DFT results

silver aluminum telluride (space group Pmn2₁) ((100) biaxial strain, ε = -0.8%) was studied in DFT-PBEsol (remark: without LO-TO splitting), where its ω_max(Γ) equals 350 cm^-1.
Experimentally, unstrained TiO2 (P42/mnm) has a highest zone-centre phonon of 828 cm⁻¹ (300 K, polarised Raman). Within DFT-r2SCAN, brookite (titanium dioxide) (+6.75% shear deformation between [100] and [001]) (remark: without LO-TO splitting) is found to have an ω_max(Γ) of 866 cm^-1.
ScCsTe₂ (space group P6₃/mmc) was studied in DFT-r2SCAN (remark: without LO-TO splitting), where its ω_max(Γ) equals 242 cm^-1.
MoHf₂ (space group Cmcm) (+2% [010] uniaxial strain) was studied in DFT-HSE06 (remark: without LO-TO splitting), where its ω_max(Γ) equals 204 cm^-1.